DFT results

- pyrite-type AlHO2, P213 starting geometry: GGA-PBEsol lowest optical phonon frequency at Γ (imaginary shown as negative) 168.8 cm^-1, average high-frequency dielectric constant 3.441
- Al3Ga2InN6 (No. 6): MACE-MPA-0 (machine-learned potential) lowest optical phonon frequency at Γ (imaginary shown as negative) 96.48 cm^-1
- SSeTi, freestanding sheet: LDA lowest optical phonon frequency at Γ (imaginary shown as negative) 129.5 cm^-1
- full-Heusler Fe2SnTi, (001) in-plane biaxial strain of -0.8%: GGA-PBEsol lowest optical phonon frequency at Γ (imaginary shown as negative) 232.4 cm^-1
- alpha-cristobalite SiO2 (P41212), -1% biaxial strain in the (100) plane: GGA-PBEsol lowest optical phonon frequency at Γ (imaginary shown as negative) 44.51 cm^-1, average high-frequency dielectric constant 2.280; vs measured: unstrained SiO2 (P43212): electronic permittivity = 2.202 (along c)
- Sn2Pb2Se3Te (Pmmm): PET-OMat-S (machine-learned potential) lowest optical phonon frequency at Γ (imaginary shown as negative) -73.81 cm^-1
- AlAsBBi (No. 156): PBE+D4 lowest optical phonon frequency at Γ (imaginary shown as negative) 57.40 cm^-1
- GaIn3Se4 (No. 156), under biaxial strain of -3% in the (0001) plane, other dimensions fixed: PET-OMat-S+D3(BJ) (machine-learned potential) lowest optical phonon frequency at Γ (imaginary shown as negative) 19.68 cm^-1
- In2GaPAs2 (Imm2): MACE-MPA-0 (machine-learned potential) lowest optical phonon frequency at Γ (imaginary shown as negative) 57.28 cm^-1
- HfO8Si2Sn (No. 119): SevenNet-l3i5 (machine-learned potential) lowest optical phonon frequency at Γ (imaginary shown as negative) 132.6 cm^-1
- CdCl2, sheet: GGA-PBEsol lowest optical phonon frequency at Γ (imaginary shown as negative) 124.7 cm^-1
- InO6Sc3 (No. 146): MACE-MPA-0 (machine-learned potential) lowest optical phonon frequency at Γ (imaginary shown as negative) 158.5 cm^-1